First-principles data

[r2SCAN] Mn1 Re1 Rh6 (No. 123): bulk modulus B0 = 257 GPa
[diffusion Monte Carlo on cohesion (with LDA's fixed nodes, against r2SCAN)] scandium tellurate (Sc₂TeO₆) (No. 150): ΔE_coh (DMC − DFT) = -0.12 eV atom⁻¹
[r2SCAN+rVV10] C1 Ca1 Fe1 (No. 129): volume = 16 Å³ per atom
[r2SCAN] beta-lead(II) fluoride, temperature: 300, carriers: electrons, doping: 19: n-type power factor anisotropy at room temperature (AMSET, best-axis peak over worst-axis value at the same doping) = 1.0, maximum n-type thermoelectric figure of merit at room temperature for an assumed κL = 0.42, electron deformation potential = 4.1 eV, clamped-ion permittivity ε∞ used for AMSET transport calculations = 3.2, static dielectric constant εs (AMSET input) = 30.7, polar phonon effective energy ħω_eff = 41 meV
[r2SCAN+rVV10] chalcopyrite CdSiAs2 (I-42d), (110) surface: γ_surf = 0.8 J/m^2
[HSE06] LaZnPO (P4/nmm): total magnetic moment per atom = 0.0 μB per atom
[r2SCAN+rVV10] F2 O3 Te2 (No. 2): volume = 14 Å³ per atom
[RPBE] Ge3 V5 (No. 140), compare: elements: volume calculated with the RPBE functional = 14.19 Å³ per atom, RPBE formation energy = -0.348 eV atom⁻¹, largest atomic magnetic moment calculated with the RPBE functional = 0.00 μB [expt.: formation enthalpy -331.8 kJ/mol (tetragonal, 298 K); Ge3 V5 (P63/mcm): volume 14.23 Å³/atom (diffraction)]
[r2SCAN] Al5 As3 S3 (No. 25): volume = 23 Å³ per atom
[r2SCAN] Au1 Fe3 (No. 123): crystallographic density Dx = 11.25 g/cm3, energy above the convex hull of competing phases = 71 meV atom⁻¹, E_coh = 4.28 eV atom⁻¹, DOS(EF) = 0.70 per eV per atom
[r2SCAN] CaFe6Ga6 (Immm), (101) surface: γ_surf = 1.5 J/m^2
[r2SCAN+rVV10] Ca1 Na1 P1 (No. 216), (111) slab (remark: may be polar): γ_surf = 0.7 J/m^2
[r2SCAN] Co1 Cs3 F5 (No. 140), (101) slab: γ_surf = 0.2 J/m^2
[r2SCAN with spin-orbit coupling, self-consistent] VS (P63/mmc): magnetic anisotropy energy density K calculated self-consistently with r²SCAN = -0.25 MJ/m³, MCA energy per magnetic atom calculated self-consistently with r²SCAN = -0.049 meV
[r2SCAN] Cu3 Mn1 Pt4 (No. 166): highest magnetic moment on any atom = 4.07 μB, μ0M = 0.00 T, magnitude of the spin polarisation P at the Fermi energy = 0.00 %, lowest energy among non-FM spin configurations, referenced to FM = -44 meV per magnetic atom
[HSE06] Si3As4 (I-42m): calculated bandgap energy = 0.7 eV
[HSE06] O5 Si1 V2 (No. 2): calculated minimum direct band gap = 3.01 eV, crystallographic density Dx = 4.20 g/cm3, energy above the convex hull of competing phases = 24 meV atom⁻¹
[r2SCAN] calcium sulphate (CaSO₄) (No. 62): crystallographic density Dx = 2.70 g/cm3, energy above the convex hull of competing phases = 43 meV atom⁻¹, E_coh = 5.08 eV atom⁻¹ [expt.: CaSO4 (Cmcm): cohesive energy 2887.8 kJ/mol (298.15 K, enthalpy of atomisation at 298 K); CaSO4 (anhydrite, Cmcm): density 2.9 g/cm³ (given as specific gravity)]
[r2SCAN] Ge2 Ni1 Pd1 (No. 11): crystallographic density Dx = 8.74 g/cm3, energy above the convex hull of competing phases = 16 meV atom⁻¹, E_coh = 4.45 eV atom⁻¹, DOS(EF) = 0.35 per eV per atom
[HSE06] Ag4 Se2 Te1 (No. 12): calculated minimum direct band gap = 0.49 eV
[r2SCAN] Al1 C1 Ta1 Ti1 (No. 164): ΔEf = -0.7 eV atom⁻¹
[r2SCAN] Br2 Ge1 Sr3 (No. 71): shear modulus = 16 GPa, Young's modulus = 40 GPa
[r2SCAN] Al2AsP (P-4m2): shear modulus = 48 GPa, Young's modulus = 121 GPa
[r2SCAN+rVV10] NaCl-type lithium bromide: bulk modulus B0 = 30 GPa [expt.: bulk modulus 24.7 GPa]